Simulation summary

LAK gives infinite-layer LaNiO2 a shear modulus of a randomly oriented polycrystal of 70.2 GPa, an orientation-averaged Young's modulus of 182 GPa, an isotropic Poisson ratio ν of 0.295, an elastic stiffness c11 of 298 GPa, an elastic stiffness c12 of 138 GPa and an elastic stiffness c13 of 62.5 GPa.

BEEF-vdW predicts that corundum-type V2O3 has a shear modulus of a randomly oriented polycrystal of 92.3 GPa, an orientation-averaged Young's modulus of 239 GPa, an isotropic Poisson ratio ν of 0.296, an elastic stiffness c11 of 289 GPa, an elastic stiffness c12 of 127 GPa and an elastic stiffness c13 of 152 GPa. In the lab, it shows a shear modulus of 80.18 GPa (α-Al2O3 type (trigonal), single crystal, 273 K, Hill average, ultrasonic pulse), a Poisson's ratio of 0.294 (α-Al2O3 type (trigonal), single crystal, 298 K, Hill average, ultrasonic pulse), a C11 of 216 GPa (trigonal, single crystal, 293 K, ultrasonic), a C12 of 71 GPa (trigonal, single crystal, 293 K, ultrasonic) and a C13 of 148 GPa (trigonal, single crystal, 293 K, ultrasonic).

r2SCAN+rVV10 gives Ca5(PO4)3F [P63/m] a shear modulus of a randomly oriented polycrystal of 46.0 GPa, an orientation-averaged Young's modulus of 120 GPa, an isotropic Poisson ratio ν of 0.300, an elastic stiffness c11 of 160 GPa, an elastic stiffness c12 of 54.5 GPa and an elastic stiffness c13 of 68.2 GPa. Experiment gives it a shear modulus of 46.6 GPa (fluorapatite, isotropic polycrystalline average), a Young's modulus of 120 GPa (apatite, powder, natural mineral, isotropic compact, extrapolated from high pressure to full density, ultrasonic wave propagation), a Poisson's ratio of 0.27 (fluorapatite, isotropic polycrystalline average), a C11 of 143.4 GPa (fluorapatite, single crystal, 298 K, natural crystal, ultrasonic pulse superposition), a C12 of 44.5 GPa (fluorapatite, single crystal, 298 K, natural crystal, ultrasonic pulse superposition) and a C13 of 56 GPa (fluorapatite, 298 K).

HSEsol predicts that hexagonal TiB2 has a shear modulus of a randomly oriented polycrystal of 289 GPa, an orientation-averaged Young's modulus of 647 GPa, an isotropic Poisson ratio ν of 0.119, an elastic stiffness c11 of 726 GPa, an elastic stiffness c12 of 73.5 GPa and an elastic stiffness c13 of 115 GPa. In the lab, it shows a shear modulus of 263 GPa, a Young's modulus of 550 GPa (C32), a Poisson's ratio of 0.11 (298 K), a C11 of 654.5 GPa (single crystal, 300 K, rectangular parallelepiped resonance), a C12 of 48 GPa (single crystal, dynamic resonance) and a C13 of 98.4 GPa (single crystal, 300 K, rectangular parallelepiped resonance).

HSEsol predicts that pyrite FeS2 has a shear modulus of a randomly oriented polycrystal of 155 GPa, an orientation-averaged Young's modulus of 348 GPa, an isotropic Poisson ratio ν of 0.127, an elastic stiffness c11 of 422 GPa, an elastic stiffness c12 of 22.4 GPa and an elastic stiffness c13 of 22.4 GPa. In experiments on it, the shear modulus is 132.5 GPa (pyrite), the Young's modulus is 299.9 GPa (pyrite), the Poisson's ratio is 0.15 (pyrite), the C11 is 362 GPa (pyrite, single crystal) and the C12 is 31 GPa (single crystal, ultrasonic).

LAK gives Cr2GaC [P6_3/mmc] a shear modulus of a randomly oriented polycrystal of 91.4 GPa, an orientation-averaged Young's modulus of 224 GPa, an isotropic Poisson ratio ν of 0.225, an elastic stiffness c11 of 265 GPa, an elastic stiffness c12 of 89.7 GPa and an elastic stiffness c13 of 64.1 GPa.

vdW-DF3-opt2 gives tetragonal rutile SnO2 a shear modulus of a randomly oriented polycrystal of 86.5 GPa, an orientation-averaged Young's modulus of 225 GPa, an isotropic Poisson ratio ν of 0.298, an elastic stiffness c11 of 224 GPa, an elastic stiffness c12 of 159 GPa and an elastic stiffness c13 of 136 GPa. In experiments on it, the shear modulus is 98 GPa (polycrystal, 293 K), the Young's modulus is 262 GPa (single crystal, Voigt-Reuss-Hill average of ultrasonic elastic constants), the Poisson's ratio is 0.29 (298 K), the C11 is 261.7 GPa (cassiterite (rutile structure), 298 K), the C12 is 177.2 GPa (cassiterite (rutile structure), 298 K) and the C13 is 155.5 GPa (single crystal).

PBE0 gives KPb2Cl5 [P2_1/c] (remark: it relaxed far from the starting structure) a shear modulus of a randomly oriented polycrystal of 10.4 GPa, an orientation-averaged Young's modulus of 26.1 GPa, an isotropic Poisson ratio ν of 0.260, an elastic stiffness c11 of 37.1 GPa, an elastic stiffness c12 of 11.3 GPa and an elastic stiffness c13 of 15.9 GPa. Experiment gives it a shear modulus of 14.3 GPa (monoclinic, G66 component) and a Young's modulus of 24.9 GPa (single crystal, E2, along axis 2, approximate).

r2SCAN+D4 predicts that NbFeSb [F-43m] has a shear modulus of a randomly oriented polycrystal of 90.8 GPa, an orientation-averaged Young's modulus of 234 GPa, an isotropic Poisson ratio ν of 0.287, an elastic stiffness c11 of 348 GPa, an elastic stiffness c12 of 99.5 GPa and an elastic stiffness c13 of 99.5 GPa.

revTPSS predicts that cubic BN has a shear modulus of a randomly oriented polycrystal of 383 GPa, an orientation-averaged Young's modulus of 860 GPa, an isotropic Poisson ratio ν of 0.122, an elastic stiffness c11 of 781 GPa, an elastic stiffness c12 of 177 GPa and an elastic stiffness c13 of 177 GPa. Experimentally, it has a shear modulus of 405 GPa (cubic (c-BN)), a Young's modulus of 900 GPa (cubic, polycrystal, sintered), a Poisson's ratio of 0.15 (cubic), a C11 of 820 GPa (cubic, 298 K) and a C12 of 190 GPa (cubic (c-BN)).

optB88-vdW gives Mn2SiO4 [Pnma] a shear modulus of a randomly oriented polycrystal of 43.4 GPa, an orientation-averaged Young's modulus of 116 GPa, an isotropic Poisson ratio ν of 0.341, an elastic stiffness c11 of 151 GPa, an elastic stiffness c12 of 88.6 GPa and an elastic stiffness c13 of 81.6 GPa. In experiments on it, the shear modulus is 54.6 GPa (ultrasonic resonance) and the Poisson's ratio is 0.314 (olivine, single crystal, 298 K, Hill average of single-crystal constants, resonance).

DFT-PBE gives NbSe3 [P21/m] a shear modulus of a randomly oriented polycrystal of 11.3 GPa, an orientation-averaged Young's modulus of 27.7 GPa, an isotropic Poisson ratio ν of 0.231, an elastic stiffness c11 of 7.3 GPa, an elastic stiffness c12 of 3.6 GPa and an elastic stiffness c13 of 9.3 GPa. When it is measured, the Young's modulus is 250 GPa (298 K, along chain axis, vibrating reed).

rev-vdW-DF2 predicts that beta-Ga2O3 [C2/m] has a shear modulus of a randomly oriented polycrystal of 70.6 GPa, an orientation-averaged Young's modulus of 185 GPa, an isotropic Poisson ratio ν of 0.309, an elastic stiffness c11 of 214 GPa, an elastic stiffness c12 of 111 GPa and an elastic stiffness c13 of 122 GPa. Experimentally, it has a shear modulus of 79.9 GPa (single crystal, resonant ultrasound spectroscopy), a Young's modulus of 261 GPa (β, single crystal, nanomechanical resonators) and a Poisson's ratio of 0.31 (single crystal, resonant ultrasound spectroscopy).

SCAN predicts that rock salt YbS has a shear modulus of a randomly oriented polycrystal of 55.7 GPa, an orientation-averaged Young's modulus of 133 GPa, an isotropic Poisson ratio ν of 0.197, an elastic stiffness c11 of 191 GPa, an elastic stiffness c12 of 14.7 GPa and an elastic stiffness c13 of 14.7 GPa.

vdW-DF3-opt2 gives δ-AlO(OH) [Pmn2_1] a shear modulus of a randomly oriented polycrystal of 144 GPa, an orientation-averaged Young's modulus of 336 GPa, an isotropic Poisson ratio ν of 0.171, an elastic stiffness c11 of 410 GPa, an elastic stiffness c12 of 72.3 GPa and an elastic stiffness c13 of 93.5 GPa. When AlO(OH) (Pmn21) is measured, the shear modulus is 145.2 GPa (single crystal, Brillouin scattering).

vdW-DF-cx gives uvarovite garnet Ca3Cr2Si3O12 a shear modulus of a randomly oriented polycrystal of 88.8 GPa, an orientation-averaged Young's modulus of 224 GPa, an isotropic Poisson ratio ν of 0.260, an elastic stiffness c11 of 294 GPa, an elastic stiffness c12 of 85.5 GPa and an elastic stiffness c13 of 85.5 GPa. In experiments on Ca3Cr2Si3O12 (Ia-3d), the shear modulus is 92 GPa (uvarovite garnet), the C11 is 304 GPa (uvarovite, garnet, single crystal, 298 K) and the C12 is 91 GPa (uvarovite, garnet, single crystal, 298 K).

B3LYP predicts that C-type Lu2O3 has a shear modulus of a randomly oriented polycrystal of 74.4 GPa, an orientation-averaged Young's modulus of 192 GPa, an isotropic Poisson ratio ν of 0.291, an elastic stiffness c11 of 239 GPa, an elastic stiffness c12 of 110 GPa and an elastic stiffness c13 of 110 GPa. Experiment gives it a shear modulus of 69.31 GPa (Mn2O3 type, polycrystal, 293 K, 96% dense, resonance), a Young's modulus of 180 GPa (cubic) and a Poisson's ratio of 0.287 (293 K).

optB86b-vdW gives rock-salt PbSe [Fm-3m] a shear modulus of a randomly oriented polycrystal of 28.9 GPa, an orientation-averaged Young's modulus of 73.2 GPa, an isotropic Poisson ratio ν of 0.265, an elastic stiffness c11 of 134 GPa, an elastic stiffness c12 of 10.9 GPa and an elastic stiffness c13 of 10.9 GPa. Experimentally, PbSe (Fm-3m) has a shear modulus of 25.3 GPa (rock salt, ultrasonic sound velocity), a Young's modulus of 64.3 GPa (polycrystal, resonant ultrasound spectroscopy), a Poisson's ratio of 0.291 (isotropic average of measured elastic constants), a C11 of 123.7 GPa (rock salt, 298 K) and a C12 of 19 GPa (300 K).

PBE+D3 predicts that PbFCl-type SrClF has a shear modulus of a randomly oriented polycrystal of 25.8 GPa, an orientation-averaged Young's modulus of 66.3 GPa, an isotropic Poisson ratio ν of 0.287, an elastic stiffness c11 of 87.8 GPa, an elastic stiffness c12 of 28.1 GPa and an elastic stiffness c13 of 39.9 GPa. Measurements on it find a C11 of 93.8 GPa (ultrasonic and Brillouin scattering) and a C12 of 29.6 GPa (ultrasonic and Brillouin scattering).

DFT-r2SCAN gives barite (BaSO4) a shear modulus of a randomly oriented polycrystal of 20.4 GPa, an orientation-averaged Young's modulus of 54.7 GPa, an isotropic Poisson ratio ν of 0.344, an elastic stiffness c11 of 96.9 GPa, an elastic stiffness c12 of 51.7 GPa and an elastic stiffness c13 of 35.0 GPa. When BaSO4 (Pnma) is measured, the shear modulus is 22.3 GPa (barite), the Young's modulus is 57.8 GPa (barite, polycrystal, natural massive barite) and the Poisson's ratio is 0.33 (barite).

revTPSS gives CsH2PO4 [P2_1/m] a shear modulus of a randomly oriented polycrystal of 8.59 GPa, an orientation-averaged Young's modulus of 22.5 GPa, an isotropic Poisson ratio ν of 0.307, an elastic stiffness c11 of 77.1 GPa, an elastic stiffness c12 of 6.6 GPa and an elastic stiffness c13 of 8.4 GPa.

r2SCANh predicts that AlSb has a shear modulus of a randomly oriented polycrystal of 33.7 GPa, an orientation-averaged Young's modulus of 84.5 GPa, an isotropic Poisson ratio ν of 0.254, an elastic stiffness c11 of 88.8 GPa, an elastic stiffness c12 of 41.6 GPa and an elastic stiffness c13 of 41.6 GPa. Measurements on AlSb (F-43m) find a shear modulus of 31.1 GPa (zincblende, isotropic polycrystal average), a Young's modulus of 83 GPa (polycrystal, 298 K), a Poisson's ratio of 0.33 (zincblende), a C11 of 89.4 GPa (cubic ZnS structure) and a C12 of 44.27 GPa (single crystal, 300 K).

DFT-r2SCAN gives Zr2InC MAX phase a shear modulus of a randomly oriented polycrystal of 88.7 GPa, an elastic stiffness c12 of 66.1 GPa, an elastic stiffness c13 of 62.1 GPa and an elastic stiffness c44 of 78.3 GPa.

B3LYP gives K2Mg(CO3)2 [R-3m] a shear modulus of a randomly oriented polycrystal of 28.6 GPa, an orientation-averaged Young's modulus of 72.9 GPa, an isotropic Poisson ratio ν of 0.273, an elastic stiffness c11 of 156 GPa, an elastic stiffness c12 of 51.8 GPa and an elastic stiffness c13 of 22.3 GPa.